MnFePdNi (space group #99); PET-OMat-S (machine-learned potential); volume 13.1 A^3/atom
hcp Ni (space group P63/mmc); EAM (force field); volume 10.7 A^3/atom; vs lab value: Ni (Fm-3m): volume = 10.94 Å³/atom (293 K, diffraction)
Co7Pd3 (space group #156), uniaxially strained by +0.5% along [1-100]; PBE; volume 12.4 A^3/atom
TaPtS4 (space group #10), under 0.5 GPa; LDA; volume 18.2 A^3/atom
ZrTiGe2 (space group Amm2), +1% biaxial strain in the (001) plane; LDA; volume 16.8 A^3/atom
MgZnO2 (space group #156), +1.5% equibiaxial strain in (0001); SevenNet-l3i5 (machine-learned potential); volume 12.5 A^3/atom
wurtzite boron nitride, uniaxially strained by -1% along [1-100]; PET-OMAD-S (machine-learned potential); volume 5.8 A^3/atom; vs lab value: unstrained BN (F-43m): volume = 5.91 Å³/atom (diffraction)
CaCu3Ti4O12 (space group Im-3), +0.75% biaxial strain in the (111) plane; PET-OMat-S (machine-learned potential); volume 10.5 A^3/atom; vs lab value: unstrained CaCu3Ti4O12 (Im-3): volume = 10.09 Å³/atom (diffraction)
SnSi (space group #51); MACE-MPA-0 (machine-learned potential); volume 27.1 A^3/atom
Si7C6Ge (space group #8); PBEsol; volume 11.9 A^3/atom
TaSi6C5Ge2 (space group R3m); GFN1-xTB (tight binding); volume 14.9 A^3/atom
Sr2TiSnO6 (space group #123); PBE; volume 13.2 A^3/atom
Hf2Ti3VN6 (space group #8); r2SCAN; volume 10.2 A^3/atom
TaInS2 (space group #187), uniaxially strained by +1.5% along [1-100]; PET-OMAD-S (machine-learned potential); volume 20.3 A^3/atom
Cs2CdS2O6 (space group R-3m); BLYP; volume 18.8 A^3/atom
C15 TaV2 (space group Fd-3m), +3.6% biaxial strain in the (001) plane; r2SCAN; volume 15.3 A^3/atom; vs lab value: unstrained TaV2 (Fd-3m): volume = 15.29 Å³/atom (diffraction)
Sn7Si (space group P3m1), +0.75% biaxial strain in the (10-10) plane; PET-OMAD-S (machine-learned potential); volume 33.0 A^3/atom
CuInSSe (space group R3m); PBEsol; volume 18.4 A^3/atom
CdGa2Se4 (space group Aem2); PET-OMat-S (machine-learned potential); volume 27.1 A^3/atom; vs lab value: CdGa2Se4 (I-4): volume = 25.28 Å³/atom (diffraction)
GeCSi6 (space group #146), -2% equibiaxial strain in (0001); GFN1-xTB (tight binding); volume 17.3 A^3/atom
Ba8As4OH2 (space group #139), uniaxially strained by +1% along [001]; SevenNet-0 (machine-learned potential); volume 32.2 A^3/atom
NbSiC2 (space group P-4m2); PBE; volume 12.5 A^3/atom
Ni2GeSi (space group #26), -2.4% equibiaxial strain in (001); rev-vdW-DF2; volume 12.7 A^3/atom
V3Ga (space group Cmmm); r2SCAN; volume 13.6 A^3/atom